Crystal & Space group & Case & Functional & Remark & Result & lab value \\
\hline
PtPd₃Ge₄ & Pm & - & LDA & doubtful: it includes the strain energy of another functional's geometry & formation energy -0.47 eV/atom & - \\
SnMoO₂ & C2/m & - & rVV10 & - & density of states within about 0.4 eV of the Fermi level 0.395 states/eV per atom; largest spin moment on one atom 1.492 μB & - \\
Ag₆IrSc & Fm3̄m & - & r²SCAN+SOC & - & volume 17.1 Å³/atom & - \\
montroydite (HgO) & - & - & r²SCAN+D3(BJ) & - & density 11.08 g/cm³; lattice constant a 6.687 Å & density 11.14 g/cm³ (298 K), a = 6.613, b = 5.521, c = 3.522 Å (diffraction, on the paper's own axes) \\
α-Ge₃N₄ & - & (112̄0) in-plane biaxial strain of +3.6% & r2SCAN & - & strain normal to the (11-20) plane -2.458 % & - \\
AlClIBr & P1 & - & MACE-MPA-0+D3(BJ) (machine-learned potential) & - & volume 28.7 Å³/atom & - \\
Hf2MoCN2 & Imm2 & - & PBEsol & without LO-TO splitting & highest zone-center phonon frequency 683 cm-1 & - \\
ordered Cd₀.₃₇₅Hg₀.₆₂₅S₀.₇₅Se₀.₂₅ & P3m1 & - & MACE-MPA-0 (machine-learned potential) & - & elastic constant C44 11.76 GPa; Poisson's ratio (Hill average) 0.362; longitudinal speed of sound in a polycrystal 3.193 km/s; transverse speed of sound in a polycrystal 1.484 km/s; elastic Debye temperature 164.3 K & - \\
CoFe₂Ge & P4/mmm & (100) in-plane biaxial strain of +1% & r²SCAN+rVV10 & - & density of states within about 0.2 eV of the Fermi level 0.656 states/eV per atom; mean Fermi velocity 4.148 10⁵ m/s; spin polarisation near the Fermi level -46.57 %; largest spin moment on one atom 2.895 μB; energy relative to the unstrained cell 1.216 meV/atom; mean in-plane stress, positive in tension 1.540 GPa & - \\
ordered Mg₀.₂₅Zn₀.₂₅Cd₀.₅Se & Cm & - & PBEsol+D3(BJ) & - & hole mass (harmonic mean over directions) 0.247 m_e & - \\
ordered PbZnSe₁.₅Te₀.₅ & Cm & - & r2SCAN & - & mean distance from the Pb site to its 4 nearest neighbours 3.062 Å & - \\
InAgLaSr & F4̄3m & - & PBEsol & - & elastic constant C44 27.11 GPa; Poisson's ratio (Hill average) 0.320; longitudinal speed of sound in a polycrystal 3.273 km/s; transverse speed of sound in a polycrystal 1.684 km/s; elastic Debye temperature 182.6 K & - \\
cubic Laves phase Cr₂Nb & - & - & LDA & - & volume 13.2 Å³/atom & volume 14.13 Å³/atom (diffraction) \\
Ba6Sn2PbGe3 & C2 & - & PET-OMat-S (machine-learned potential) & - & transverse speed of sound in a polycrystal 1.630 km/s; elastic Debye temperature 160.7 K & - \\
BaCaMg & I4mm & -1% biaxial strain in the (110) plane & PBEsol & - & density of states within about 0.2 eV of the Fermi level 1.060 states/eV per atom; mean Fermi velocity 3.258 10⁵ m/s; energy relative to the unstrained cell 0.967 meV/atom; mean in-plane stress, positive in tension -0.434 GPa & - \\
CaHfSiO5 & C2/c & - & PBEsol & - & formation energy -3.26 eV/atom & - \\
InRu₃Sc₂ & Cmmm & - & HSE06 & - & volume 16.2 Å³/atom & - \\
Lu₄Ba₃O₉ & R32 & (0001) in-plane biaxial strain of -2% & r2SCAN & doubtful: two programs disagree under PBEsol & energy relative to the unstrained cell 11.11 meV/atom & - \\
Sc₂HgSe₂Te₂ & C2 & - & r2SCAN & without LO-TO splitting & highest zone-center phonon frequency 280 cm-1 & - \\
AgNa₂P & Cmcm & - & mBJ & - & mean electron effective mass 0.39 m_e & - \\
GaSrB₂S₃O₃ & P1 & - & LDA & - & density of states within about 0.4 eV of the Fermi level 0.161 states/eV per atom & - \\
IrRbS₂ & R3̄m & - & vdW-DF-cx & - & theoretical band gap 1.16 eV & - \\
Mg2BiSbO6 & R-3 & - & r2SCAN & - & lattice constant a 5.280 Å; lattice constant c 16.35 Å; density 5.997 g/cm³; mean distance to the nearest neighbour 2.042 Å & - \\
AuPtCa₂N & P4/mmm & - & PBEsol & - & lowest optical phonon at the zone centre (negative if imaginary) 33.98 cm⁻¹; resistivity from phonons at 300 K (in the basal plane) 23.52 μΩ cm; resistivity from phonons at 300 K (along c) 6.285 μΩ cm; electron-phonon coupling constant λ 0.219; electrons' mean free path at 300 K 12.78 nm & - \\
AlIn₆As₇ & I4̄m2 & - & PET-MAD-S 1.6 (machine-learned potential) & - & lowest optical phonon at the zone centre (negative if imaginary) 35.74 cm⁻¹; mean lattice thermal conductivity at 300 K 14.94 W/(m K); lattice thermal conductivity across the c axis at 300 K 17.18 W/(m K); mean lattice thermal conductivity at 300 K with a single isotope of each element 14.96 W/(m K) & - \\
ZnIr2Sn2 & C2/m & - & optPBE-vdW & - & density of states within about 0.4 eV of the Fermi level 0.465 states/eV per atom & - \\
B1 LaS & - & - & r2SCAN & - & volume 25.5 Å³/atom & volume 25.08 Å³/atom (diffraction) \\
La₂AsS & P4/mmm & - & PBEsol & without LO-TO splitting & highest zone-center phonon frequency 225 cm-1 & - \\
Nb₂TiSrO₈ & C2/m & - & PBEsol & - & elastic Debye temperature 352.6 K & - \\
Ta4N3 & I4/mmm & +0.8% uniaxial strain along [001] & PET-OMat-S (machine-learned potential) & - & energy relative to the unstrained cell 1.163 meV/atom; uniaxial stress, positive in tension 3.926 GPa & - \\
TaYN₂O & Fmm2 & - & HSE06 & - & theoretical smallest direct gap 2.890 eV & TaYN2O (alloy, Pnma): band gap 2.1 eV (diffuse reflectance) \\
W₂TiTa₃C₃ & P3m1 & - & PBEsol & without LO-TO splitting & highest zone-center phonon frequency 678 cm-1 & - \\